Simulation summary

W-Co-Ni-Cu compound W<sub>2</sub>CoNi<sub>4</sub>Cu (space group P4/mmm) by SevenNet-0 (machine-learned potential) -> bulk modulus 264 GPa
FScSe (space group C2/m) by SCAN+rVV10 (remark: doubtful) -> electron effective mass 0.99 electron masses
TiAl2 (space group I41/amd), at 5 GPa by LAK -> density of states within about 0.4 eV of the Fermi level 0.381 states/eV per atom
W-Rh-Ni compound WRhNi<sub>2</sub> (space group I4/mmm), ε<sub>biax</sub> = -0.5% in the (100) plane by DFT (r2SCAN) (remark: doubtful: the average over energy may be far from the value at the Fermi level itself, and can even change the other way) -> density of states within about 0.2 eV of the Fermi level 0.664 states/eV per atom
pyrite-type Bi<sub>2</sub>Pt by BLYP -> density of states within about 0.4 eV of the Fermi level 0.499 states/eV per atom
MgSnSb<sub>2</sub> (magnesium tin antimonide) (space group I-42d) by PET-OMAD-S (machine-learned potential) -> elastic constant C44 25.02 GPa, Poisson's ratio (Hill average) 0.304, longitudinal speed of sound in a polycrystal 3.823 km/s, transverse speed of sound in a polycrystal 2.028 km/s, elastic Debye temperature 207.6 K
ZnHg4S5 (space group P3m1) by PET-OMAD-S (machine-learned potential) -> lowest optical phonon at the zone centre (negative if imaginary) 12.31 cm⁻¹
WAs (space group P4/nmm) by MACE-MPA-0 (machine-learned potential) -> formation energy 0.10 eV per atom
C<sub>10</sub>H<sub>10</sub>Br<sub>6</sub>IN<sub>2</sub>P (space group C2/m) by r2SCAN+D4 -> electron effective mass 0.82 electron masses
KAgHgS<sub>2</sub> (potassium silver mercury sulfide) (space group C2/m), ε<sub>biax</sub> = -1.5% in the (010) plane by SevenNet-l3i5 (machine-learned potential) -> volume 28.0 Å³ per atom
Mg-Ir-Au-In compound Mg<sub>4</sub>IrAuIn<sub>2</sub> (space group P-6m2) by DFT (r2SCAN) -> density 7.427 g/cm³, mean distance to the nearest neighbour 2.718 Å, lattice constant a 4.643 Å, lattice constant c 8.576 Å, mean distance from the Au site to its 11 nearest neighbours 2.953 Å
Cr3Co (space group Pm-3n), -0.8% uniaxial strain along [001] by DFT (PBEsol) -> magnetic moment 0.33 μB per atom
Ag3Zn2F7 (space group I4/mmm), at 16 GPa by DFT (r2SCAN) -> lattice constant a 3.818 Å, lattice constant c 19.11 Å, density 7.003 g/cm³, mean distance to the nearest neighbour 2.024 Å
Ni<sub>5</sub>CuSi<sub>4</sub> (nickel copper silicide) (space group P4/mmm) by DFT (PBEsol) -> volume 10.9 Å³ per atom
MgPbSeTe (space group Pmn2<sub>1</sub>) by DFT (PBEsol) (remark: without LO-TO splitting) -> highest zone-center phonon 271 cm⁻¹
SrMg<sub>2</sub>Te<sub>3</sub> (strontium magnesium telluride) (space group P-3m1) by PET-OMat-S (machine-learned potential) (remark: without LO-TO splitting) -> highest zone-center phonon 248 cm⁻¹
purple gold (Al<sub>2</sub>Au), ε<sub>biax</sub> = +2% in the (111) plane by EAM (force field) -> volume 19.3 Å³ per atom; vs expt.: unstrained Al2Au (Fm-3m): volume 18.00 Å³/atom (diffraction)
La<sub>2</sub>MgO<sub>6</sub>Si (space group R-3), ε<sub>biax</sub> = -1.2% in the (0001) plane by SCAN -> hole mass (harmonic mean over directions) 1.772 m_e
PtSbSe (space group P3m1) by WC -> density of states within about 0.2 eV of the Fermi level 0.457 states/eV per atom, mean Fermi velocity 7.087 10⁵ m/s
Pt (space group R-3m) by MS-PBEl -> density of states within about 0.2 eV of the Fermi level 1.703 states/eV per atom, mean Fermi velocity 3.805 10⁵ m/s, energy relative to the fcc structure 44.94 meV/atom
STeV (space group P2/m), FM spin arrangement by HISS -> density of states within about 0.4 eV of the Fermi level 0.187 states/eV per atom, spin polarisation near the Fermi level 43.79 %, largest spin moment on one atom 1.752 μB
Ti-Nb-In compound TiNb<sub>2</sub>In (space group P4<sub>2</sub>/mmc) by hybrid DFT (HSE06) -> calculated band gap 0.00 eV
NbSe2 (space group C2/m) by r2SCAN+D3(BJ) (remark: doubtful: the cell's symmetry or starting geometry may have kept it from a lower structure) -> mean distance from the Se site to its 3 nearest neighbours 2.598 Å
Ni-Cu-Al compound NiCuAl<sub>2</sub> (space group Imm2), ε<sub>biax</sub> = +3% in the (001) plane by DFT (r2SCAN) -> density of states within about 0.2 eV of the Fermi level 0.384 states/eV per atom, mean Fermi velocity 6.598 10⁵ m/s, mean in-plane stress, positive in tension 7.139 GPa
Mo3ReS6Te2 (space group Cm), at 2 GPa by r2SCAN+D3(BJ) -> volume 19.0 Å³ per atom
Hf-Fe-Rh-Tl compound HfFeRhTl (space group F-43m) by DFT (PBEsol) -> lowest optical phonon at the zone centre (negative if imaginary) 137.4 cm⁻¹
Ba-Ni-Al compound Ba<sub>2</sub>Ni<sub>2</sub>Al (space group Immm) by MACE-MPA-0 (machine-learned potential) -> shear modulus (Hill average) 11.66 GPa, Young's modulus (Hill average) 30.39 GPa, Poisson's ratio (Hill average) 0.304, longitudinal speed of sound in a polycrystal 2.835 km/s, transverse speed of sound in a polycrystal 1.506 km/s, elastic Debye temperature 166.8 K
GaAl2As3 (space group P3m1) by rSCAN -> volume 22.8 Å³ per atom
ZrGeO4 (space group P21/c) by rigid-ion Morse (force field) (remark: without LO-TO splitting) -> highest zone-center phonon 961 cm⁻¹; vs expt.: ZrGeO4 (I41/a): highest zone-centre phonon 802 cm⁻¹ (powder, Raman spectroscopy)
Ta-Mo compound TaMo<sub>4</sub> (space group C2/m) by DFT (r2SCAN) -> density 11.65 g/cm³, mean distance to the nearest neighbour 2.725 Å, lattice constant a 13.08 Å, lattice constant b 4.485 Å, lattice constant c 2.770 Å, β of the conventional cell 98.00 °
Hf-Fe-Mg compound HfFeMg<sub>4</sub> (space group F-43m) by DFT (PBEsol) (remark: not the ground state) -> density 4.740 g/cm³, mean distance to the nearest neighbour 2.892 Å, lattice constant a 7.745 Å, mean distance from the Mg site to its 6 nearest neighbours 2.738 Å
Cd<sub>5</sub>Hg<sub>2</sub>Te<sub>7</sub> (cadmium mercury telluride) (space group R3m), ε<sub>biax</sub> = +1.5% in the (0001) plane by DFT (r2SCAN) -> volume 36.0 Å³ per atom